Calculated properties

lithium copper chloride Li<sub>2</sub>CuCl<sub>3</sub> [No. 164], under 6 GPa pressure by DFT-r2SCAN -> computed min. direct gap 3.713 eV
HfGeSi<sub>4</sub>N<sub>8</sub> [No. 6] by DFT-PBEsol (remark: without LO-TO splitting) -> top zone-centre optical mode 1060 cm-1
YScAlN3 [Imm2] by DFT-PBEsol -> atomic volume 11.4 Å3/atom
gadolinium oxide [No. 164], constrained to the Y<sub>2</sub>O<sub>3</sub> lattice by MACE-MPA-0 (machine-learned potential) (remark: without LO-TO splitting) -> top zone-centre optical mode 477 cm-1; vs expt.: unstrained Gd2O3 (Ia-3): highest zone-centre phonon 569 cm⁻¹ (powder, Raman)